DFT results

When InScN2 (P4/mmm) (at 3 GPa) is calculated with PBEsol, the V/N is 11.9 Å³ per atom.

We ran rev-vdW-DF2 on SnGe3O4 (Pm) and found that its V/N is 16.7 Å³ per atom.

When Au2RbK (Fm-3m) (-2.4% biaxial strain in the (001) plane) is calculated with MACE-MPA-0 (machine-learned potential), the V/N is 33.5 Å³ per atom.

When GaAlIn4Se3S3 (Cm) (+2% biaxial strain in the (001) plane) is calculated with PBE+D3(BJ), the V/N is 23.5 Å³ per atom.

We ran PBE on TiNi2Al (Fm-3m) and found that its V/N is 12.8 Å³ per atom.

When Zn5SeTe4 (Imm2) is calculated with PBEsol, the V/N is 26.8 Å³ per atom.

We ran PET-OMat-S (machine-learned potential) on hexagonal InN (+0.8% biaxial strain in the (0001) plane) and found that its V/N is 16.2 Å³ per atom. In experiments on unstrained InN (P63mc), the volume is 15.39 Å³/atom (diffraction).

We ran MACE-MPA-0 (machine-learned potential) on MnFePtNi (Pmmm) and found that its V/N is 13.1 Å³ per atom.

We ran PBE on HfMg2SiO6 (R3) and found that its V/N is 10.3 Å³ per atom.

We ran LDA on cubic PbHfO3 (Pm-3m) (started as Pm-3m) and found that its V/N is 13.6 Å³ per atom. Experiment gives PbHfO3 (Pbam) a volume of 13.97 Å³/atom (diffraction).

When BiCaS2F (P4/nmm) is calculated with rev-vdW-DF2, the V/N is 21.9 Å³ per atom.

When WTiAs2 (Imm2) (+0.5% biaxial strain in the (010) plane) is calculated with PBEsol, the V/N is 16.2 Å³ per atom.

When CaCl2 (Fm-3m) (+1% biaxial strain in the (001) plane) is calculated with PBE+D4, the V/N is 25.5 Å³ per atom. As measured, unstrained CaCl2 (Pnnm) has a volume of 28.09 Å³/atom (diffraction).

We ran PBE on AlGa5P6 (P3m1) and found that its V/N is 20.9 Å³ per atom.

When VN (P6_3mc) (+1% biaxial strain in the (0001) plane) is calculated with optB88-vdW, the V/N is 10.8 Å³ per atom. In experiments on unstrained VN (Fm-3m), the volume is 8.82 Å³/atom (293 K, diffraction).

We ran PBE+U on γ-HMnO2 (P2_1/c) (at 8 GPa) and found that its V/N is 8.2 Å³ per atom. In experiments on HMnO2 (P21/c) at ambient pressure, the volume is 8.45 Å³/atom (diffraction).

We ran AM05 on Ge5Si3 (Cm) (-1% uniaxial strain along [010]) and found that its V/N is 21.9 Å³ per atom.

When Cr2O3 (R-3c) (-0.5% biaxial strain in the (0001) plane) is calculated with rigid-ion Morse (force field), the V/N is 9.8 Å³ per atom. In experiments on unstrained Cr2O3 (R-3c), the volume is 9.64 Å³/atom (298 K, diffraction).

We ran PET-OMat-S (machine-learned potential) on TiNb2CN2 (I4mm) (+0.8% uniaxial strain along [001]) and found that its V/N is 10.9 Å³ per atom.

We ran PBE+D3(BJ) on VCl2 (C2/m) (-3% biaxial strain in the (001) plane) and found that its V/N is 19.5 Å³ per atom.

We ran PBEsol on VTiHf2O8 (C2/m) (-1.6% biaxial strain in the (001) plane) and found that its V/N is 11.1 Å³ per atom.

When zinc-blende SiGe (F-43m) is calculated with rSCAN, the V/N is 21.3 Å³ per atom.

We ran PBE on Bi2FeRb4 (P6_3/mmc) and found that its V/N is 46.8 Å³ per atom.

We ran PBEsol on Ba2RuPbO6 (P4/mmm) (+3.6% uniaxial strain along [100]) and found that its V/N is 14.9 Å³ per atom.